Computed values

| crystal | symmetry | case | observed | functional | result |
|---|---|---|---|---|---|
| Ni3CuAl4 | P4/mmm | lithium replacing nickel (LiNi) (site 2 of 3), 1 of 12 replaced | - | GGA-PBEsol | length of lattice vector a 4.082 Å; cell parameter along the c axis 5.809 Å; average distance from the dopant site to its 8 nearest neighbors 2.575 Å; volume change per atom 0.930 % |
| CoPdAs | Pnma | - | - | GGA-PBE | length of lattice vector a 6.517 Å; lattice parameter b 3.687 Å; cell parameter along the c axis 6.922 Å; density ρ 9.596 g cm⁻³; average distance from each atom to its closest neighbor 2.394 Å; min. internuclear distance 2.307 Å |
| BiSb5Te9 | Cm | - | - | r2SCAN+D3(BJ) | length of lattice vector a 20.83 Å; lattice parameter b 4.296 Å; cell parameter along the c axis 14.35 Å; density ρ 6.575 g cm⁻³; average distance from each atom to its closest neighbor 3.031 Å; β (conventional cell) 129.3 deg |
| BaSrTiZrO6 | F-43m | nitrogen replacing oxygen (NO), 16.7% N doping | - | GGA-PBEsol | length of lattice vector a 8.152 Å; average distance from the dopant site to its 2 nearest neighbors 2.085 Å; volume change per atom 2.016 % |
| Li4CaCdGe2 | R-3m | indium replacing calcium (InCa), 1 of 4 replaced | - | GGA-PBE | length of lattice vector a 4.622 Å; cell parameter along the c axis 22.89 Å; average distance from the dopant site to its 14 nearest neighbors 3.015 Å; volume change per atom -1.452 % |
| Ni2Cu3 | I4/mmm | - | - | GGA-PBEsol | length of lattice vector a 2.482 Å; cell parameter along the c axis 17.67 Å; density ρ 9.394 g cm⁻³; average distance from each atom to its closest neighbor 2.478 Å; min. internuclear distance 2.477 Å |
| Ta2Si | I4/mcm | - | a = 6.142, c = 5.029 Å (C16), density = 13.5 g/cm³ (C16) | GGA-PBEsol | length of lattice vector a 6.141 Å; cell parameter along the c axis 5.038 Å; density ρ 13.63 g cm⁻³; average distance from each atom to its closest neighbor 2.587 Å; min. internuclear distance 2.519 Å |
| Ta | Im-3m | - | a = 3.31 Å (bcc) | GGA-PBE | length of lattice vector a 3.321 Å |
| CsCl-type TiRu | - | scandium replacing titanium (ScTi), 1 of 16 replaced | - | r2SCAN meta-GGA | length of lattice vector a 3.078 Å; average distance from the dopant site to its 8 nearest neighbors 2.709 Å; volume change per atom 0.785 % |
| In | Im-3m | As substituting for In, 1 in 32 | - | GGA-PBE | length of lattice vector a 3.802 Å; average distance from the dopant site to its 8 nearest neighbors 3.075 Å; volume change per atom -0.656 % |
| In2Ga2AlAs5 | Cm | - | - | GGA-PBE | length of lattice vector a 7.251 Å; lattice parameter b 4.186 Å; cell parameter along the c axis 17.31 Å |
| cotunnite-type CaH2 | Pnma | lutetium replacing calcium (LuCa), 1 of 8 replaced | - | GGA-PBEsol | length of lattice vector a 5.735 Å; lattice parameter b 3.532 Å; cell parameter along the c axis 6.638 Å; average distance from the dopant site to its 9 nearest neighbors 2.201 Å; volume change per atom -2.111 % |
| Mg2ZnO3 | P-3m1 | - | - | GGA-PBEsol | length of lattice vector a 2.996 Å; cell parameter along the c axis 7.306 Å; density ρ 4.736 g cm⁻³; average distance from each atom to its closest neighbor 2.106 Å; min. internuclear distance 2.097 Å |
| W2Mo2SSe7 | Cm | - | - | PBE+D3(BJ) | length of lattice vector a 26.02 Å; lattice parameter b 3.261 Å; cell parameter along the c axis 5.647 Å; β (conventional cell) 102.5 deg |
| Mg2Cd2SeTe3 | Amm2 | - | - | GGA-PBE | length of lattice vector a 4.561 Å; lattice parameter b 9.141 Å; cell parameter along the c axis 12.85 Å |
| ScTaO4 | Pc | Nb substituting for Ta, 1 in 4 | - | GGA-PBEsol | length of lattice vector a 5.008 Å; lattice parameter b 5.073 Å; cell parameter along the c axis 5.144 Å; average distance from the dopant site to its 7 nearest neighbors 2.060 Å; volume change per atom -0.015 % |
| In2GaSbAs2 | P3m1 | - | - | GGA-PBEsol | length of lattice vector a 4.309 Å; cell parameter along the c axis 10.63 Å |
| RbAgHfTe3 | P2_1/m | - | a = 8.953, b = 4.196, c = 10.817 Å (diffraction structure determination, on the paper's own axes) | GGA-PBEsol | length of lattice vector a 9.019 Å; lattice parameter b 4.165 Å; cell parameter along the c axis 10.79 Å; density ρ 6.694 g cm⁻³; average distance from each atom to its closest neighbor 2.932 Å; β (conventional cell) 112.4 deg |
| La2CCl | R-3m | - | a = 3.878, c = 21.691 Å (diffraction) | GGA-PBEsol | length of lattice vector a 3.813 Å; cell parameter along the c axis 21.60 Å; density ρ 5.960 g cm⁻³; average distance from each atom to its closest neighbor 2.739 Å; min. internuclear distance 2.618 Å |
| Ba2ZrTiO6 | Fm-3m | - | - | GGA-PBEsol | length of lattice vector a 8.166 Å |
| Mg2Cd2STe3 | Pmm2 | - | - | r2SCAN meta-GGA | length of lattice vector a 4.489 Å; lattice parameter b 8.998 Å; cell parameter along the c axis 6.240 Å |
| MgSiO3 ilmenite | - | - | a = 4.729, c = 13.561 Å (single crystal, single-crystal X-ray diffraction), density = 3.8 g/cm³ (akimotoite) | DFT-LDA | length of lattice vector a 4.701 Å; cell parameter along the c axis 13.42 Å; density ρ 3.893 g cm⁻³; average distance from each atom to its closest neighbor 1.800 Å; min. internuclear distance 1.756 Å |
| ordered Zr0.5Ti0.5Si2 | Amm2 | antimony replacing silicon (SbSi) (site 4 of 4), 1 of 20 replaced | - | GGA-PBEsol | length of lattice vector a 3.630 Å; lattice parameter b 3.625 Å; cell parameter along the c axis 14.11 Å; average distance from the dopant site to its 10 nearest neighbors 2.829 Å; volume change per atom 2.247 % |
| Nb2W3C2N3 | P3m1 | P substituting for C (site 2 of 2), 1 in 8 | - | GGA-PBEsol | length of lattice vector a 2.929 Å; cell parameter along the c axis 14.36 Å; average distance from the dopant site to its 6 nearest neighbors 2.329 Å; volume change per atom 1.994 % |
| In2AsSb | P3m1 | Bi substituting for Sb (site 1 of 3), 1 in 9 | - | r2SCAN meta-GGA | length of lattice vector a 4.486 Å; cell parameter along the c axis 22.03 Å; average distance from the dopant site to its 4 nearest neighbors 2.862 Å; volume change per atom 0.496 % |
| Pb4SSe2Te | C2/m | - | - | GGA-PBEsol | length of lattice vector a 14.39 Å; lattice parameter b 4.335 Å; cell parameter along the c axis 7.488 Å; density ρ 8.270 g cm⁻³; average distance from each atom to its closest neighbor 3.028 Å; β (conventional cell) 99.86 deg |
| ordered Sn0.1Si0.4Ge0.5 | Cm | antimony replacing silicon (SbSi) (site 4 of 4), 1 of 12 replaced | - | GGA-PBEsol | length of lattice vector a 6.995 Å; lattice parameter b 4.042 Å; cell parameter along the c axis 16.58 Å; average distance from the dopant site to its 4 nearest neighbors 2.658 Å; volume change per atom 2.062 % |
| K2TaNbO6 | P4mm | molybdenum replacing tantalum (MoTa), 1 of 4 replaced | - | GGA-PBE | length of lattice vector a 4.005 Å; cell parameter along the c axis 8.197 Å; average distance from the dopant site to its 6 nearest neighbors 1.985 Å; volume change per atom -0.599 % |
| HfTiSSe3 | P3m1 | - | - | PBE+D3(BJ) | length of lattice vector a 3.577 Å; cell parameter along the c axis 11.79 Å |
| Sn2HfGeN4 | Cm | - | - | GGA-PBE | length of lattice vector a 9.539 Å; lattice parameter b 5.902 Å; cell parameter along the c axis 5.344 Å |
| In3As2Sb | Pm | Cd substituting for In (site 3 of 6), 1 in 12 | - | GGA-PBE | length of lattice vector a 7.790 Å; lattice parameter b 4.430 Å; cell parameter along the c axis 11.02 Å; average distance from the dopant site to its 4 nearest neighbors 2.708 Å; volume change per atom -0.428 % |
| MoAl2 | Cmmm | - | - | GGA-PBE | length of lattice vector a 4.120 Å; lattice parameter b 12.10 Å; cell parameter along the c axis 3.679 Å; density ρ 5.428 g cm⁻³; average distance from each atom to its closest neighbor 2.627 Å; min. internuclear distance 2.557 Å |